crystal  space group  system  theory  remark  highest optical phonon frequency at Γ [cm^-1]  experiment
α-V2O5  Pmmn  +3% uniaxial strain along [010]  MACE-MPA-0 (machine-learned potential)  doubtful: it relaxed to a cell whose proportions differ from the given one's by over 8%; without LO-TO splitting  1013  unstrained V2O5 (Pmmn): highest zone-centre phonon 992 cm⁻¹ (Raman spectroscopy)
trigonal Sn4Ge7C  No. 156  -  GGA-PBEsol  without LO-TO splitting  568  -
monoclinic Cs4AuCuAs2  No. 12  at 6 gigapascals  GGA-PBEsol  without LO-TO splitting  298  -
VRh  P2/m  +2% biaxial strain in the (001) plane, other dimensions held  PET-OMat-S (machine-learned potential)  without LO-TO splitting  265  -
V2GaC MAX phase  -  uniaxial [11-20] strain of +3.6%, laterally clamped  GGA-PBEsol  without LO-TO splitting  718  -
CsCl-type RhAl  -  (111) biaxial strain, ε_∥ = +2%, ε_⊥ = 0  optPBE-vdW  without LO-TO splitting  262  -
cubic Co4N  No. 221  (001) biaxial strain, ε_∥ = +2.4%, ε_⊥ = 0  r²SCAN  without LO-TO splitting  679  -
hexagonal MgSn5  No. 189  uniaxially strained by +1.5% along [0001]  r²SCAN  without LO-TO splitting  142  -
tetragonal BaCaTiSe4  No. 125  -  r²SCAN  without LO-TO splitting  363  -
InGa2P3  I-4m2  +2.4% biaxial strain in the (001) plane, other dimensions held  r²SCAN  without LO-TO splitting  345  -
rhombohedral Al2PAs  No. 166  -  PET-OMat-S (machine-learned potential)  without LO-TO splitting  406  -
tetragonal LaY2TiO  No. 123  -  SevenNet-0 (machine-learned potential)  without LO-TO splitting  177  -
monoclinic In2BiSbSe4  No. 10  (001) biaxial strain, ε_∥ = +1.6%, ε_⊥ = 0  PET-OMAD-S (machine-learned potential)  without LO-TO splitting  151  -
orthorhombic NaIn2I3  No. 71  -  MACE-MPA-0 (machine-learned potential)  without LO-TO splitting  108  -
orthorhombic OsOI2  No. 71  -  r2SCAN+D3(BJ)  without LO-TO splitting  774  -
LaInS2  R3m  -  PET-OMAD-S (machine-learned potential)  without LO-TO splitting  239  -
L12 MnNi3  No. 221  -  MEAM (force field)  without LO-TO splitting  318  -
tetragonal Re3Si4  No. 139  -  HSE  without LO-TO splitting  445  -
2H-Ge  -  -  r²SCAN  without LO-TO splitting  295  highest zone-centre phonon 299 cm⁻¹ (4-layer polytype, powder, Raman)
monoclinic CsRb3Cl8  No. 8  -  GGA-PBEsol  without LO-TO splitting  332  -
In2Ga2As3Sb  P3m1  -  SG4  without LO-TO splitting  246  -
tetragonal CuHg2GaSe4  No. 82  applied [110]–[001] shear of +1.5%  r²SCAN  without LO-TO splitting  239  -
orthorhombic PdNi5  No. 65  -  r²SCAN  without LO-TO splitting  281  -
trigonal TiWP2  No. 164  -  MACE-MPA-0 (machine-learned potential)  without LO-TO splitting  427  -